DFT results

At the DFT-r2SCAN level, Co4Al13 (C2/m) shows a volume of 13.9 Å³ per atom. In the lab, Co4Al13 (Pmn21) shows a volume of 14.27 Å³/atom (diffraction).

At the r2SCAN+U level, InTiMoO6 (P42nm) shows a mean spins with what they induce (Mo) of 1 μB.

According to DFT-HSE06, Ba2PbZrO6 (Fm-3m) has a theoretical least direct gap of 3.89 eV, a theoretical band gap with spin-orbit coupling of 3.87 eV and a theoretical least direct gap with spin-orbit coupling of 3.92 eV.

At the DFT-r2SCAN level, Rb3Sr(BO3)2 (P-3m1) shows an interband ε2 (3 eV) of 0.00 and an interband ε2 (5 eV) of 0.08.

At the r2SCAN+rVV10 shifted to the HSE06 gap level, TlAsTe2 (R3m) shows a refractive index at long wavelengths of 5.25, an electronic permittivity of 27.6, a refractive index at 589 nm of 6.35, a birefringence at long wavelengths of 0.476, a birefringence at 589 nm of 1.105 and an onset of direct absorption at 1 per μm of 1.07 eV.

According to r2SCAN+rVV10, C6HCl4NO2 (P-1) has an energy above hull of 383 meV/atom, a cohesive energy of 4.69 eV/atom and a density of 1.98 g/cm³.

At the DFT-r2SCAN level, Gd2O2Se (P63/mmc) shows a volume of 18.1 Å³ per atom. When Gd2O2Se (P-3m1) is measured, the volume is 17.81 Å³/atom (diffraction).

According to r2SCAN+U+rVV10 shifted to the HSE06 gap, KBiMnCl6 (P-31c) has a refractive index at long wavelengths of 1.83, an electronic permittivity of 3.37, a refractive index at 589 nm of 1.88, a birefringence at long wavelengths of 0.049, a birefringence at 589 nm of 0.056 and a Abbe number of 24.

According to DFT-r2SCAN, AgCu2RuF8 (P-1) has an electron effective mass of 2.50 electron masses.

According to DFT-r2SCAN, KZnAlF6 (Pnma) has an electrons per atom (filled shells, F 2p) of 5.7 and a band centre from the valence band top (filled shells, F 2p) of -2.81 eV.

At the r2SCAN+rVV10 level, Ba4AsP2 (I-42d) shows an electrons per atom (filled shells, P 3p) of 4.8 and a band centre from the Fermi level (filled shells, P 3p) of -0.73 eV.

At the DFT-r2SCAN level, Na2LiAlP2 (Cmce) shows an elastic constant (C44) of 26.3 GPa, an elastic constant (C55) of 48.2 GPa and an elastic constant (C66) of 25.7 GPa.

According to DFT-r2SCAN, ZrTi5C6 (C2/m) has a mean Bader charge (Zr) of 1.98 e, a mean Bader charge (Ti) of 1.79 e and a mean Bader charge (C) of -1.82 e.

According to r2SCAN+rVV10 shifted to the HSE06 gap, Rb8O3Cl2 (C2/m) has a refractive index at 589 nm (at 50° from a) of 1.75, a refractive index at 589 nm (at 31° from c) of 1.81 and a refractive index at 589 nm (along b) of 1.83.

At the r2SCAN+U level, CrAm2O4 (I4/mmm) shows an electrons per atom (filled shells, O 2p) of 4.9 and a band centre from the Fermi level (filled shells, O 2p) of -4.91 eV.

At the DFT-r2SCAN level, Zr5Hg3 (P4/mmm) shows a reflectance (450 nm) of 51 %, a reflectance (550 nm) of 53 %, a reflectance (633 nm) of 53 % and a reflectance (650 nm) of 53 %.